Simulation summary

* LuRuIrGa$_2$ (I-4m2): PBEsol elastic stiffness constant C$_{33}$ 191.3 GPa, elastic stiffness constant C$_{44}$ 8.65 GPa, free-carrier plasma energy averaged over all directions 2.615 eV, basal-plane Drude plasma energy ħω_p 2.802 eV, bare c-axis plasma frequency ω$_p$,c 2.192 eV, orientation-averaged ρλ product 29.03 10⁻¹⁶ Ω m²
* InTeI (P-1): PET-OMat-S+D3(BJ) (machine-learned potential) volume per atom 38.0 A^3/atom; vs measured: InTeI (P21/c): volume = 38.96 Å³/atom (diffraction)